Calculated properties

When RbNbI5Cl (P1) is calculated with DFT-PBEsol, the formation energy per atom is -1.0 eV atom⁻¹.
We ran DFT-r2SCAN on ordered SrS0.2Se0.8 (Immm) and found that its V/N is 30 Å3/atom.
Experiment gives In2O3 (cubic, Ia-3) an electron mass of 0.3 m_e. When indium sesquioxide (In2O3) (Cmc21) is calculated with DFT (LDA), the effective mass of electrons is 0.27 m₀.
We ran HSE06+D3(BJ) on Sn3S3Se2Te (P3m1) and found that its electronic density of states near the Fermi level (within about 0.2 eV) is 0.101 states/eV per atom.
When Mg2GeO4 (olivine, Pnma) is measured, the bulk modulus is 120 GPa (single crystal, 298 K, adiabatic). When Mg2GeO4 (I-42d) is calculated with MACE-MPA-0 (machine-learned potential), the bulk modulus B_0 is 95 GPa.
When C4H4I2HgN2 (C2/c) is calculated with HSE06+D3(BJ), the V/N is 16 Å3/atom.
When NiPd2Sc4Zn (R-3m) is calculated with MACE-MPA-0 (machine-learned potential), the formation energy per atom is -0.7 eV atom⁻¹.
We ran rVV10 on C10H14MgN4O8 (P-1) (at 2 GPa) (remark: doubtful) and found that its effective mass of electrons is 2.48 m₀.
We ran MACE-MPA-0 (machine-learned potential) on CaGePd (P21/c) (using the CaPdSi cell parameters) and found that its bulk modulus B_0 is 77 GPa.
We ran DFT-r2SCAN on HgScAlSe2Te2 (C2) (on the lattice of HgAlGaSe2Te2) and found that its reciprocal of the direction-averaged inverse hole effective mass is 1.347 m₀.
When InGaS3 (P61) (-4.5% uniaxial strain along [0001]) is calculated with WC, the effective mass of electrons is 0.23 m₀.
When FeGeIrMo (F-43m) is calculated with PET-OMat-S (machine-learned potential) (remark: not the ground state), the wavenumber of the lowest-lying optical phonon at the Brillouin zone centre (negative if imaginary) is 140.8 cm⁻¹.
When AlGaN5Sc3 (Imm2) is calculated with DFT-r2SCAN, the effective mass of electrons is 0.38 m₀.
When Y4STe5 (C2/m) is calculated with DFT-r2SCAN, the electronic density of states near the Fermi level (within about 0.2 eV) is 0.089 states/eV per atom.
We ran DFT-r2SCAN on CoPd4Zn (P4/mmm) (under 12 GPa pressure) and found that its calculated E_gap is 0.0 eV.
We ran optB88-vdW on Ag5AlPd3 (Imm2) (biaxial ε_∥ = +1.2%, (010) plane) and found that its calculated E_gap is 0.0 eV.
In experiments on Kr (solid, Fm-3m), the bulk modulus is 3.44 GPa. We ran HSE06+D3 on Kr (Fm-3m) and found that its bulk modulus B_0 is 2 GPa.
When C3GeSi3Sn (P3m1) ([0001] axis strained uniaxially by -1%) is calculated with GFN1-xTB (tight binding), the calculated E_gap is 0.0 eV.
We ran DFT-PBEsol on InTe2Y (P4/mmm) and found that its electronic density of states near the Fermi level (within about 0.4 eV) is 0.417 states/eV per atom.
We ran GAM on Cr8Ru (I4/mmm) (remark: doubtful: it includes the strain energy of another functional's geometry) and found that its formation energy per atom is 0.2 eV atom⁻¹.
When CuMgRuZn (Pmmm) (biaxial ε_∥ = +3.6%, (001) plane) is calculated with DFT-PBEsol, the electronic density of states near the Fermi level (within about 0.2 eV) is 0.536 states/eV per atom, the avg. Fermi velocity v_F is 3.661 10⁵ m/s, the strain energy E_s is 23.79 meV per atom and the ⟨σ_∥⟩ (tension positive) is 7.336 GPa.
We ran DFT-HSE06 on ordered PbS0.2Te0.8 (R-3m) (biaxial ε_∥ = +2.25%, (11-20) plane) and found that its calculated E_gap is 0.9 eV.
We ran TASK on MnAlSi (P4/nmm) and found that its magnetic moment is 0.8 μB per atom.
Measurements on CO2 (Pa-3) find a volume of 14.82 Å³/atom (150 K, diffraction). When carbon dioxide (CO2) (Pbcn) is calculated with BEEF-vdW, the V/N is 16 Å3/atom.